Compound	Symmetry	System	Functional	Remark	Result	measured
orthorhombic Al₉LiMg₂Sb₈Te₄	I222, no. 23	-	r²SCAN+rVV10	-	bulk elastic modulus 48 GPa	-
tetragonal Nb₃Ni₁₇Sb₂Ta₂Tl	P4/mmm, no. 123	-	r2SCAN meta-GGA	-	E_form -0.24 eV atom⁻¹	-
rhombohedral Ni₃TiZn₄	R-3m, no. 166	-	GGA-PBEsol	-	atomic volume 12.4 Å³ per atom	-
monoclinic Se₁₃Ta₁₀Te₅	Cm, no. 8	-	r²SCAN+rVV10	-	mass density 9.24 g/cm3; energy relative to the most stable decomposition products 23 meV per atom; energy of cohesion 5.44 eV atom⁻¹; DOS at EF 0.35 per eV per atom	-
cubic KPt₄Th(111) surface	F-43m, no. 216	-	r2SCAN meta-GGA	-	surface energy σ 1.02 J/m^2	-
tetragonal CdHf(001) surface	P4/nmm, no. 129	-	r2SCAN meta-GGA	-	surface energy σ 0.85 J/m^2	-
monoclinic Cu₆MnO₃₂PbW₈	C2, no. 5	-	r²SCAN+U	the magnetic order is undecided	energy of the lowest non-ferromagnetic order relative to the ferromagnetic state -5 meV per magnetic atom	-
Os2GeSi2	Pbcn	-	GGA-PBEsol	-	G-modulus 130 GPa; E-modulus 327 GPa	-
monoclinic AlLa₂O₆Rh(112) surface	P2₁/c, no. 14	-	r2SCAN meta-GGA	-	VBM depth below vacuum 5.18 eV	-
monoclinic Mg₂Nb₂O₇(021) surface	C2/m, no. 12	-	r2SCAN meta-GGA	-	surface energy σ 0.78 J/m^2	-
tetragonal CaN₂SiTi₃	P4/nmm, no. 129	-	r2SCAN meta-GGA	-	atomic volume 14.7 Å³ per atom	-
cubic AlBa₂O₆Ta(210) surface	Fm-3m, no. 225	-	r2SCAN meta-GGA	-	surface energy σ 1.29 J/m^2	-
LiGaO2	Pnma	-	r²SCAN+rVV10	-	atomic volume 10.3 Å³ per atom	LiGaO2 (Pna21): volume = 10.75 Å³/atom (diffraction)
PbSm2ZrO7	P4122	neutral O vacancy, O-rich	r2SCAN meta-GGA	-	formation enthalpy 2.19 eV	-
orthorhombic Ge₂Sc(151) surface	Cmcm, no. 63	-	r2SCAN meta-GGA	-	surface energy σ 1.13 J/m^2	-
orthorhombic Ga₅InPt₆	Pmmn, no. 59	-	r2SCAN meta-GGA	-	mass density 13.00 g/cm3; energy relative to the most stable decomposition products 4 meV per atom; energy of cohesion 4.92 eV atom⁻¹; DOS at EF 0.28 per eV per atom	-
AgCdZnAlS4	I-4	-	r²SCAN+rVV10	-	atomic volume 21.4 Å³ per atom	-
CsTi2(PO4)3	R-3c	-	HSE06 hybrid DFT	-	atomic volume 13.2 Å³ per atom	-
monoclinic Lu₃O₁₂ThV₄	Pm, no. 6	-	r2SCAN meta-GGA	-	G-modulus 78 GPa; E-modulus 207 GPa	-
triclinic Be₁₅Ge₁₅In₂N₃₂	P1, no. 1	-	r²SCANh	-	net magnetic moment μ 0.00 μB/atom	-
Tb6Mg23	Fm-3m	-	r²SCAN, harmonic	-	frequency of the lowest-lying optic mode at the Brillouin-zone centre (r²SCAN, imaginary taken as negative) 46 cm-1; highest Γ-point phonon frequency without LO-TO splitting (r2SCAN) 327 cm-1; lowest r2SCAN phonon frequency at zone-boundary points q = G/2 (negative if imaginary) 41 cm-1; frequency of the leading phonon instability in r²SCAN (negative, 0 if no mode is unstable) 0 cm-1; max. phonon freq. (r2SCAN) 327 cm-1; r²SCAN mean phonon frequency 170 cm-1	-
triclinic As₈Bi₂₃MoTe₂₄	P1, no. 1	-	r²SCAN+rVV10	the magnetic order is undecided	net magnetic moment μ 0.05 μB/atom	-
GeSi3	P-4m2	(001) surface	r2SCAN meta-GGA	may be polar	surface energy σ 1.35 J/m^2	-
monoclinic NaNbO₅Si	P2₁/c, no. 14	-	r2SCAN meta-GGA	-	G-modulus 54 GPa; E-modulus 135 GPa	-
Na2MgSnSi4O12	C2	-	r2SCAN meta-GGA	-	bulk elastic modulus 112 GPa	-
trigonal NO₂TaTi₂(01-13) surface	P3₁21, no. 152	-	r2SCAN meta-GGA	-	surface energy σ 2.06 J/m^2	-
monoclinic AlGe₂Hf₃LaO₁₈Sr₅	Cm, no. 8	-	r2SCAN meta-GGA	-	E_form -3.25 eV atom⁻¹	-
orthorhombic CdCuGeLiS₂Se₂	Pmn2₁, no. 31	-	r²SCAN+rVV10	-	bulk elastic modulus 51 GPa	-
monoclinic Al₂MgN₄Si	P2₁, no. 4	-	r²SCAN+rVV10	-	E_form -1.53 eV atom⁻¹	-
rhombohedral La₁₂NaO₂₄Sn₂V	R3, no. 146	-	r2SCAN meta-GGA	-	bulk elastic modulus 99 GPa	-
cubic Cu₃P	I-43d, no. 220	-	r2SCAN meta-GGA	-	bulk elastic modulus 126 GPa	-
trigonal PdSc₂Te₂	P-3m1, no. 164	-	r²SCAN+rVV10	-	atomic volume 27.5 Å³ per atom	-